[r²SCAN] TiRu3 (space group Pm-3m): lowest optical phonon at the zone centre (negative if imaginary) = 131.4 cm⁻¹
[r²SCAN] K2NiF4-type barium orthostannate: volume = 16.5 Å³/atom; vs observed: volume = 16.17 Å³/atom (diffraction)
[rVV10] 1T-manganese diselenide, (0001)-plane biaxial strain: +2.25%: lowest optical phonon at the zone centre (negative if imaginary) = 131.5 cm⁻¹
[HISS] CoMo3 (space group Immm), uniaxially strained by -0.5% along [001]: volume = 14.6 Å³/atom